First-principles data

FeLiCs2Cl6, (110) thin film, roughly 14 Å in thickness, outermost Cl sites occupied by I by DFT (LDA) => density of states within about 0.2 eV of the Fermi level 0.676 states/eV per atom, spin polarisation near the Fermi level -92.77 %, largest spin moment on one atom 3.759 μB
chromium triiodide (CrI3) (R-3), two-dimensional crystal, thickness of 2 layers by rVV10 => electron affinity 4.68 eV
W2NbTa (110) (Fm-3m), slab thickness = 6.8 Å by r²SCAN+SOC => density of states within about 0.2 eV of the Fermi level 0.896 states/eV per atom
In3CuAgAu (110) (C2/m), slab thickness = 4.7 Å by GAM (remark: doubtful) => density of states within about 0.2 eV of the Fermi level 0.425 states/eV per atom
SnPd5Se (P4/mmm) by hybrid DFT (HSE06) => density of states within about 0.4 eV of the Fermi level 0.448 states/eV per atom
CaTi2Ga4 (I4/mmm) by DFT-PBEsol => density of states within about 0.4 eV of the Fermi level 0.740 states/eV per atom
CoRuSrO6 (P312), neutral Sr self-interstitial, 27-atom simulation cell by hybrid DFT (HSE06) (remark: doubtful) => calculated widest gap near the Fermi level 1.784 eV, calculated gap between filled and empty levels 1.784 eV, net spin moment of the cell 3 μB, largest spin moment on one atom 2.049 μB
AlIn2PAs2 (100) (I-4m2), slab thickness = 4.2 Å by DFT (r2SCAN) => surface energy 0.58 J/m²
Re8U3Sc (P3m1) by MACE-MPA-0 (machine-learned potential) => formation energy -0.05 eV per atom
ZrY3As4 (Cmmm), Ge-for-As substitution (next to 4 Y and 2 Zr), 1 out of 16 by hybrid DFT (HSE06) => density of states within about 0.4 eV of the Fermi level 0.182 states/eV per atom
Ag5Se4 (101) (I4/m), slab thickness = 11.8 Å by PET-MAD-S 1.6 (machine-learned potential) (remark: doubtful: the cells may differ in a second way, such as a distortion that only some of them made, so their differences needn't come from the stated change) => surface energy 0.11 J/m²
Ti5Si3O (P6_3/mcm) by DFT-PBEsol => elastic constant C33 312.5 GPa, elastic constant C44 128.4 GPa, Poisson's ratio (Hill average) 0.210
WSSe (Pmma), two-dimensional crystal, thickness of 2 layers by DFT (r2SCAN) => hole mass (harmonic mean over directions) 1.089 m_e
CuAu2Ta (110) (P4mm), slab thickness = 10.1 Å by hybrid DFT (HSE06) => density of states within about 0.2 eV of the Fermi level 0.547 states/eV per atom
palladium ditelluride (PdTe2) (Pnma), Br-for-Te substitution (site 2 of 2), 1 out of 16 by DFT (r2SCAN) => substitution energy 0.13 eV
SnGe6STe6 (Cm), neutral Ge vacancy defect (site 3 of 6), supercell size: 42 atoms, reference: pure elements by DFT-PBEsol (remark: doubtful) => formation energy 0.72 eV
NiPt5 (010) (Cmmm), slab thickness = 5.8 Å by DFT-PBEsol => calculated band gap 0.00 eV
CaY2Pd (P4/mmm), (110) surface, 10.0 Å film by hybrid DFT (HSE06) (remark: doubtful: it includes the strain energy of another functional's geometry) => surface energy 0.77 J/m²
Al2Ti (Cmmm), vanadium-for-Ti substitution, 1 out of 12 by MACE-MPA-0 (machine-learned potential) => substitution energy 0.71 eV
Ir2YB2 (Fddd) by DFT (r2SCAN) => volume 14.6 Å³ per atom [lab value: volume = 14.40 Å³/atom (diffraction)]
Hf2Co2In, (100) film, about 7 Å thick (on the ordered crystal's own axes), with Mn for the outermost Co by HSEsol => calculated band gap 0.00 eV
GaB4As5 (Imm2) by PET-OMat-S (machine-learned potential) => elastic Debye temperature 540.6 K
Al3NiTi2 (10-10) (P6_3/mmc), slab thickness = 4.4 Å by DFT (LDA) => density of states within about 0.2 eV of the Fermi level 1.119 states/eV per atom, spin polarisation near the Fermi level -0.91 %, largest spin moment on one atom 0.620 μB
GeSi2 (I4_1/amd) by DFT (r2SCAN) => calculated smallest direct gap 0.655 eV
CdSn4Se5 (I4/m) by hybrid DFT (HSE06) => volume 26.6 Å³ per atom
Zr4BTe4 (C2/m) by DFT-PBEsol (remark: without LO-TO splitting) => highest zone-center phonon frequency 560 cm⁻¹
AlHf4C2Sb (P-6m2), Ge-for-Sb substitution, 1 out of 4 by SOGGA => density of states within about 0.4 eV of the Fermi level 0.353 states/eV per atom
TaZrC, (110) thin film, slab thickness of about 9 Å, indexed in the ordered cell, C atoms nearest the surface replaced with Si by hybrid DFT (HSE06) => calculated band gap 0.00 eV
Zn2Cd4SeTe5 (P1), Ga-for-Cd substitution (site 3 of 4), 1 out of 8 by DD-r²SCANH (remark: doubtful: a missing or small moment may come from starting with too little spin, or none) => calculated widest gap near the Fermi level 0.654 eV, net spin moment of the cell 0.000 μB, largest spin moment on one atom 0.000 μB
defect stannite zinc gallium selenide, Ge-for-Ga substitution, 1 out of 10 by DFT-PBEsol => substitution energy 1.60 eV
V2WTaS8 (P-6m2), neutral H interstitial, 36-atom simulation cell by HSE06+D3(BJ) (remark: doubtful: the cells may be in different spin or electronic states, so their differences needn't come from the stated change) => density of states within about 0.4 eV of the Fermi level 0.126 states/eV per atom, spin polarisation near the Fermi level 24.73 %, net spin moment of the cell 9.602 μB, largest spin moment on one atom 1.385 μB
ZnHg3Te4 (Amm2), As-for-Te substitution (next to 3 Hg and 1 Zn), x_As = 6.25% by hybrid DFT (HSE06) => calculated widest gap near the Fermi level 0.313 eV, calculated gap between filled and empty levels 0.000 eV